Computed values

## PtPd5Ag4 (P4/mmm), (110) surface plane, film 7.9 angstroms in thickness
HSE12s results
computed VBM–CBM gap: 0.00 eV

## MgLa2 (Cmcm)
vdW-DF results
computed VBM–CBM gap: 0.00 eV

## SrGeF6 (R-3m)
optB88-vdW results
enthalpy of formation: -3.28 eV atom⁻¹

## L10 VRh
r2SCAN+SOC results
near-Fermi-level density of states (DOS, window half-width ≈ 0.4 eV): 1.045 states/eV per atom

## Nb2TaV2Al (C2/m)
r²SCAN results
enthalpy of formation: -0.10 eV atom⁻¹

## lutetium pyrosilicate (C2/m), Mo at the Si position, 1-in-6 replacement
HSE06 results
computed width of the largest electronic gap close to EF: 3.187 eV
computed HOMO-LUMO gap: 3.187 eV
net spin magnetisation per cell: 2 μB
maximum local spin moment: 1.100 μB
measured: undoped Lu2Si2O7 (C2/m): optical gap = 7.15 eV (10 K, exciton peak in synchrotron VUV luminescence excitation)

## BaTeI (Immm), (010) surface, 6.5 Å film
HSE06 results
specific surface energy: 0.08 J/m^2

## Be2Ge2PSb3 (C2)
r²SCAN results
enthalpy of formation: -0.05 eV atom⁻¹

## In2Al3N5 (C2), (100) surface plane, film 14.6 angstroms in thickness
HSE06 results
IP: 4.48 eV

## Zr3Se2Te4 (P-3m1), Bi at the Se position, 1-in-8 replacement
r2SCAN+D3(BJ) results
substitution energy E_sub: 2.63 eV

## MgY2Sn9 (P4/mmm), neutral vacant Y site, 24 atoms per supercell
r2SCAN+D3(BJ)-ATM results
near-Fermi-level density of states (DOS, window half-width ≈ 0.4 eV): 0.471 states/eV per atom

## Sr2Cu2CoO2Se2 (I4/mmm), Mn at the Cu position, 1-in-8 replacement
r²SCAN results
near-Fermi-level density of states (DOS, window half-width ≈ 0.4 eV): 0.096 states/eV per atom
DOS spin polarization near EF: -69.98 %
net spin magnetisation per cell: 12.12 μB
maximum local spin moment: 4.195 μB

## Na6MgSn2 (C2/m), (001) surface, 9.2 Å film
SOGGA results
computed VBM–CBM gap: 0.00 eV

## Sb4Se3Te3 (Immm)
HISS results
computed VBM–CBM gap: 0.00 eV
measured: Sb2Se1.5Te1.5 (alloy): optical gap = 0.09 eV (optical properties)

## VMo4 (C2/m)
MACE-MPA-0 (machine-learned potential) results
enthalpy of formation: -0.07 eV atom⁻¹

## NbMo4 (I4/m), (110) surface plane, film 15.0 angstroms in thickness
HSE06 results
near-Fermi-level density of states (DOS, window half-width ≈ 0.2 eV): 0.467 states/eV per atom

## rutile germanium dioxide, (100) surface plane, film 6.6 angstroms in thickness
LDA results
IP: 8.75 eV

## HfCo4As2 (P42/mnm), (100) surface plane, film 3.5 angstroms in thickness
HISS results
near-Fermi-level density of states (DOS, window half-width ≈ 0.2 eV): 0.134 states/eV per atom
DOS spin polarization near EF: 34.49 %
maximum local spin moment: 2.121 μB

## NbPt2Pd6 (C2/m), (001) surface plane, film 11.8 angstroms in thickness
HISS results
remark: doubtful: it includes the strain energy of another functional's geometry
specific surface energy: 1.48 J/m^2

## Pb4MgTe2SSe2 (I4mm)
SCAN+rVV10 results
remark: doubtful: it includes the strain energy of another functional's geometry
ΔH_mix relative to Pb4MgS3Se2 (I4mm) and Pb4MgTe3Se2 (I4mm): 32.75 meV atom⁻¹

## Ag2In, (101)-oriented film, t_film ≈ 8 Å, surface ∥ parent {610}_cubic, outermost In → Au
PBEsol results
near-Fermi-level density of states (DOS, window half-width ≈ 0.2 eV): 0.322 states/eV per atom

## VW2Cr3 (P4/mmm), (110) surface plane, film 6.3 angstroms in thickness
HSE06 results
near-Fermi-level density of states (DOS, window half-width ≈ 0.2 eV): 0.692 states/eV per atom

## Mg3La3Au2In (P-62m), (10-10) surface plane, film 6.5 angstroms in thickness
r2SCAN+SOC results
near-Fermi-level density of states (DOS, window half-width ≈ 0.2 eV): 0.976 states/eV per atom

## ZnBF5 (C2/c), Bi at the Zn position, 1-in-4 replacement
PET-OMat-S+D3(BJ) (machine-learned potential) results
substitution energy E_sub: 1.57 eV